Computed values

(100)-oriented As2In5N2P surface in Imm2, 3.9 Å film / HSE / electron affinity 3.62 eV
(11-20)-oriented ordered GeSe0.5Te0.5 surface in R3m, 8.2 Å film / BLYP / VBM depth below vacuum 4.65 eV
(001)-oriented orthorhombic Pt3Si surface, 8.3 Å film / HSE / calculated band-gap energy 0.00 eV
AlHf2Ru4Ti in Pmmm / DFT-LDA (remark: doubtful: it includes the strain energy of another functional's geometry) / E_form -0.73 eV per atom
CoPt3Ni4 in Cm / r²SCAN / DOS near EF (about ±0.4 eV) 0.966 states/eV per atom / spin polarization near the Fermi level -68.91 % / maximum spin magnetic moment on a single atom 2.144 μ_B
CdO6Zn5 in Pm, manganese-for-zinc substitution (Mn_Zn) (site 4 of 5), 1 in 10 / HSE / ΔE_sub -0.61 eV
Al5CoCu3Ni in P4mm / DFT-LDA / calculated band-gap energy 0.00 eV
(10-10)-oriented AlAu4Mg2Sr surface in R-3m, 3.9 Å film / HSE / calculated band-gap energy 0.00 eV
ordered LaIn0.5Ga0.5 in Fm-3m / GGA-PBEsol / DOS near EF (about ±0.2 eV) 0.656 states/eV per atom / ⟨vF⟩ 3.144 10⁵ m/s / G_VRH 24.55 GPa / Hill Young's modulus EH 64.25 GPa / second-order elastic constant C11 71.94 GPa / second-order elastic constant C12 47.96 GPa
Co2Ni3RuTa2 in Amm2 / rev-vdW-DF2 / DOS near EF (about ±0.4 eV) 0.781 states/eV per atom / spin polarization near the Fermi level -23.36 % / maximum spin magnetic moment on a single atom 0.543 μ_B
(001)-oriented CuNi2Ti surface in Pmmn, 4.4 Å film / PBEsol+DMFT / max. long-lived d moment (PM state) 0.170 μ_B / largest instantaneous d-shell moment m_inst 1.648 μ_B / effective mass enhancement 1.221
Au6InMg in P-6m2, neutral interstitial nitrogen (N_i), 24-atom cell, from the pure elements / MS0 (remark: doubtful: it includes the strain energy of another functional's geometry) / formation energy E_f 2.55 eV
(101)-oriented Ag2InY3 surface in P4/mmm, 13.7 Å film / GGA-PBEsol / DOS near EF (about ±0.2 eV) 0.966 states/eV per atom
(110)-oriented CoFe2Pd3 surface in P4/mmm, 3.7 Å film / BLYP+SOC / total magnetic moment per atom 1.55 μ_B/atom
CrF6Rb3 in Fm-3m / PBEsol+SOC / total magnetic moment per atom 0.30 μ_B/atom
IrCuAl2 in Fm-3m, Zn substituting for Al, 1 in 16 / AM05 / DOS near EF (about ±0.4 eV) 0.368 states/eV per atom
Cu2CdSiS3Se in Cm / r²SCAN-L / average electron effective mass 0.18 m₀
(101)-oriented AgLa2Ni2 surface in P4/mbm, 11.8 Å film / r²SCAN / average nearest-neighbor distance 2.624 Å / distance between the top and bottom atomic planes of the slab 11.20 Å / minimum nearest-neighbour distance 2.357 Å
Mg2Pb3SSe3Te in Imm2 / SCAN+rVV10 / median optical excitation energy 3.120 eV
(001)-oriented Au5Cu6Zn surface in Immm, 11.8 Å film / PET-OMAD-S (machine-learned potential) / surface energy σ 1.35 J/m²
YSnSe2O in P4/nmm / r²SCAN+D3(BJ) / DOS near EF (about ±0.4 eV) 0.147 states/eV per atom
Co3NiRu in Cmcm / SevenNet-l3i5 (machine-learned potential) / G_VRH 72.71 GPa / Hill Young's modulus EH 197.7 GPa / highest phonon frequency at q = 0 for the cell used in the calculation 315.4 1/cm / excess enthalpy over a mechanical mixture of I4/mmm NiRu4 and I4/mmm NiCo4 38.19 meV/atom / Voigt-Reuss-Hill Poisson ratio ν_VRH 0.359 / aggregate compressional wave velocity VP 5.822 km/s
Ge2PtZr2 in P4/mbm, neutral platinum on the germanium site (Pt_Ge), 30-atom cell, from the pure elements / revTPSS (remark: doubtful: it includes the strain energy of another functional's geometry) / formation energy E_f -0.05 eV
(100)-oriented HfNNb2 surface in P4/nmm, 9.7 Å film / PET-MAD-S 1.6 (machine-learned potential) / surface energy σ 2.63 J/m²
Ge2SnZr5 in Fmmm / WC / DOS near EF (about ±0.4 eV) 0.984 states/eV per atom
TiMo3 in Cmmm, neutral Ti vacancy, 36-atom cell / r²SCAN+rVV10 / DOS near EF (about ±0.4 eV) 0.783 states/eV per atom
As2GaIn3Sb2 in Amm2 / DFT-LDA / excess enthalpy over a mechanical mixture of Amm2 In3GaAs4 and Amm2 In3GaSb4 2.099 meV/atom
SnSb2Te4 in R-3m, S substituting for Te (3-fold site), 1 in 16 / HISS / calculated largest eigenvalue gap in the neighborhood of the Fermi level 0.690 eV / calculated gap between the highest occupied and lowest unoccupied levels 0.690 eV
HfS3 (hafnium trisulphide) in P21/m, indium-for-sulfur substitution (In_S) (site 1 of 3), 4.17% In / RS-DDH / maximum spin magnetic moment on a single atom 0.090 μ_B
As3Ca3Cu6PSb2 in P31m / MACE-MPA-0 (machine-learned potential) / E_form -0.40 eV per atom
BRh6Sn4 in P63/mmc / r²SCAN / unit-cell parameter a 5.616 Å / c-axis length 13.74 Å [experiment: a = 5.6, c = 13.675 Å (diffraction)]
(100)-oriented Ag2CaGa surface in Pnma, 7.7 Å film / DFT-LDA (remark: doubtful: it includes the strain energy of another functional's geometry) / surface energy σ 1.13 J/m²